Computed values

Ca2PdRh in Fm-3m, No. 225; DFT-LDA; mean atomic volume 18.8 Å³/atom
BaHfAs2O8 in C2/m, No. 12; SevenNet-0+D3(BJ) (machine-learned potential); mean atomic volume 16.0 Å³/atom
Sn3Si2Ge in Imm2, No. 44; HSE; mean atomic volume 27.5 Å³/atom
BaPdInGa in R3m, No. 160; GGA-PBEsol; mean atomic volume 26.0 Å³/atom
ordered YClI1.5Br0.5 in P1, No. 1; rVV10; mean atomic volume 38.1 Å³/atom
ordered NiGa0.5Al0.5 in P4/mmm, No. 123; r²SCAN; mean atomic volume 11.8 Å³/atom
marcasite-type iron diselenide, +3% (010) biaxial strain; GGA-PBEsol; mean atomic volume 16.7 Å³/atom; vs lab value: unstrained FeSe2 (Pnnm): volume 16.52 Å³/atom (198 K, diffraction)
B2NP in I-42d, No. 122, +1% strain applied along the [100] axis; GGA-PBEsol; mean atomic volume 8.6 Å³/atom
Zr4MoAl3 in I4/mmm, No. 139; r²SCAN; mean atomic volume 19.1 Å³/atom
HfZrMoPd in P4mm, No. 99; HSE; mean atomic volume 18.3 Å³/atom
SnSi2 in I4_1/amd, No. 141, +0.8% (110) biaxial strain; r²SCAN; mean atomic volume 24.8 Å³/atom
NaAuF6 in R-3m, No. 166, 1.5 GPa; mBEEF; mean atomic volume 12.9 Å³/atom
Mo2PtNi in Pmmm; MACE-MPA-0 (machine-learned potential); mean atomic volume 14.4 Å³/atom
Zr3Sc3Ru2Pt4 in I4/mmm; MACE-MPA-0 (machine-learned potential); mean atomic volume 18.1 Å³/atom
LiPbSb in F-43m, No. 216; B3PW91; mean atomic volume 31.8 Å³/atom
Ru2B in Pnnm, No. 58; PET-MAD-S 1.6 (machine-learned potential); mean atomic volume 11.7 Å³/atom